Simulation summary

K6Cu3MnTa2Se4S8 (Fddd); r2SCAN; volume per atom: 26.8 Å3/atom
Er4SbAs3 (Pm-3m); r2SCAN+rVV10; volume per atom: 24.8 Å3/atom
In2Se2S (P3m1); r2SCAN+rVV10; volume per atom: 25.6 Å3/atom
ScHfAsP (P6_3/mmc); r2SCAN+rVV10; volume per atom: 19.0 Å3/atom
bcc Fe (Im-3m); r2SCAN; volume per atom: 11.8 Å3/atom; vs lab value: volume 11.84 Å³/atom (diffraction)
Ca2Ge3 (P2_1/m); r2SCAN; volume per atom: 24.2 Å3/atom
Cs3LaH6 (Fm-3m); HSE06; volume per atom: 28.7 Å3/atom
YSi2 (P6/mmm); r2SCAN; volume per atom: 19.1 Å3/atom; vs lab value: volume 17.71 Å³/atom (diffraction)
Cu4Te5Se (Pmmn); r2SCAN+rVV10; volume per atom: 23.6 Å3/atom
NbTeSeI2 (P-1); r2SCAN+rVV10; volume per atom: 32.1 Å3/atom
TiFe14Co26Ni4Cu2Ga16Ge (Pm); r2SCAN; volume per atom: 11.7 Å3/atom
MgCd4Be3Te8 (P-4); r2SCAN+rVV10; volume per atom: 29.3 Å3/atom
ScHf3W2C6 (P3m1); r2SCAN; volume per atom: 11.6 Å3/atom
Y4C7 (P2_1/c); r2SCAN; volume per atom: 14.5 Å3/atom
cubic CsSnCl3 (Pm-3m); r2SCAN; volume per atom: 34.5 Å3/atom; vs lab value: volume 33.35 Å³/atom (diffraction)
Tl5Ga11O24 (I4_122), nonmagnetic calculation; r2SCAN; volume per atom: 11.5 Å3/atom
CsIn2SbSe2 (P-4m2); r2SCAN+rVV10; volume per atom: 33.7 Å3/atom
Ag7MnGaSn3Te4Se8 (P1); r2SCAN+rVV10; volume per atom: 28.0 Å3/atom
CaFeGeSb2(PO4)6 (R3); r2SCAN+U; volume per atom: 12.5 Å3/atom
CsTi4Ru10Al4As2 (I4/mmm); r2SCAN; volume per atom: 16.6 Å3/atom
CuGaSiTe4 (I222); HSE06; volume per atom: 31.9 Å3/atom
ReB2-type MnB2; r2SCAN; volume per atom: 7.7 Å3/atom; vs lab value: MnB2 (P6/mmm): volume 7.92 Å³/atom (diffraction)
Zr2Tl2N (P-3m1); r2SCAN; volume per atom: 19.3 Å3/atom
Sr3Hf4Zn10 (P-6m2); r2SCAN+rVV10; volume per atom: 22.4 Å3/atom
Rb3Al3TiO8 (Pnma); r2SCAN+rVV10; volume per atom: 16.6 Å3/atom
TlCu2Te2 (I4/mmm); PBEsol; volume per atom: 23.5 Å3/atom
La2Rh (Pnma); r2SCAN; volume per atom: 32.9 Å3/atom
Fe4SiAs2 (I4/mcm); r2SCAN; volume per atom: 13.4 Å3/atom
LuBi3O6 (R-3); r2SCAN; volume per atom: 16.9 Å3/atom
WSiS4 (Pca2_1); HSE06+D3; volume per atom: 22.0 Å3/atom
gamma-Ir2Zn11; r2SCAN; volume per atom: 14.1 Å3/atom; vs lab value: volume 14.53 Å³/atom (diffraction)
TiCu2Zn (Fm-3m); r2SCAN; volume per atom: 13.1 Å3/atom